Computed values

When the (11-20) facet of trigonal TiSiC2 [No. 156] (thickness t = 4.9 Å) is calculated with DFT-PBEsol, the calculated band gap is 0.43 eV. When the (111) facet of Pd (thickness t = 17.9 Å) is calculated with DFT-PBEsol, the vacuum work function is 5.39 eV. When it is measured, the work function is 5.55 eV ((111) face).